[r²SCAN] Au₂RhBa (space group #166): average volume per atom = 25.2 Å³/atom
[PET-MAD-S 1.6 (machine-learned potential)] AlNbC (space group #129): average volume per atom = 12.8 Å³/atom
[GGA-PBEsol] Ga₂SiTe (space group #122), uniaxial strain ε = -2% along [001]: average volume per atom = 25.3 Å³/atom
[MS-PBEl] GaV₂C (space group #166): average volume per atom = 11.9 Å³/atom
[PET-OMat-S (machine-learned potential)] Cd2TlPN4 (space group Pmn21): average volume per atom = 14.4 Å³/atom
[SevenNet-0+D3(BJ) (machine-learned potential)] Hf2S4Br3Cl (space group P1): average volume per atom = 24.3 Å³/atom
[PBEsol0] Sc₄Se₃O₄ (space group #38): average volume per atom = 14.8 Å³/atom
[GGA-PBEsol] AlBN₂ (space group #115): average volume per atom = 8.1 Å³/atom
[DFT-LDA] KTlRb₂H₄ (space group #65): average volume per atom = 20.9 Å³/atom
[SCAN+rVV10] Hf2TiSiC4 (space group P3m1): average volume per atom = 13.6 Å³/atom
[DFT-LDA] MgGa2S3Te (space group P1): average volume per atom = 23.5 Å³/atom
[MACE-MPA-0 (machine-learned potential)] NiFePt₂Ca₄N₂ (space group #139), (001)-plane biaxial strain: +1.6%: average volume per atom = 18.0 Å³/atom
[HSE] AlZn₂ (space group #65): average volume per atom = 15.8 Å³/atom
[DFT-LDA] RhZrP (space group #216): average volume per atom = 17.0 Å³/atom
[r²SCAN] Pb₂BeMgAs₄ (space group #82): average volume per atom = 26.1 Å³/atom
[HSE06+D3(BJ)] VN2F4 (space group P-1): average volume per atom = 15.8 Å³/atom
[PET-OMAD-S (machine-learned potential)] ordered SnSe₀.₅Te₀.₅ (space group #166): average volume per atom = 28.5 Å³/atom
[PET-OMAD-S (machine-learned potential)] ordered RuAl₂.₂₅In₀.₇₅ (space group #10): average volume per atom = 18.1 Å³/atom
[BEEF-vdW] L12 Rh₃Ti, uniaxial strain ε = +3% along [111]: average volume per atom = 14.7 Å³/atom; vs lab value: unstrained Rh3Ti (Pm-3m): volume = 13.96 Å³/atom (diffraction)
[HSE] Al₂Pt₂NiCa (space group #65): average volume per atom = 16.6 Å³/atom
[rev-vdW-DF2] ScSrBa₂ (space group #99): average volume per atom = 46.4 Å³/atom
[MS0] RuFrF₆ (space group #166): average volume per atom = 19.3 Å³/atom
[AM05] Pd (space group #225): average volume per atom = 14.5 Å³/atom; vs lab value: volume = 14.75 Å³/atom (diffraction)
[rSCAN] SnCd₂GeAs₄ (space group #82): average volume per atom = 26.7 Å³/atom
[vdW-DF3-opt2] Rb2CdF2Cl2 (space group I4/mmm), at 1.5 GPa: average volume per atom = 22.5 Å³/atom
[PBEsol+D3(BJ)] ferroelectric NaNO₂: average volume per atom = 12.8 Å³/atom; vs lab value: volume = 13.00 Å³/atom (30 K, diffraction)
[r²SCAN] VScB₄ (space group #191): average volume per atom = 8.8 Å³/atom
[r²SCAN] Mg₃N₂ (space group #194), (0001)-plane biaxial strain: +1%: average volume per atom = 12.7 Å³/atom
[DFT-LDA] CdZrMg (space group #129): average volume per atom = 20.4 Å³/atom
[GGA-PBEsol] Ca2Rh3Zn (space group R-3m): average volume per atom = 17.3 Å³/atom
[r²SCAN] Pb3Si5 (space group R3m): average volume per atom = 27.1 Å³/atom
[r2SCAN+D3(BJ)-ATM+SOC] Zn₂Rh₃Sb (space group #164): average volume per atom = 14.4 Å³/atom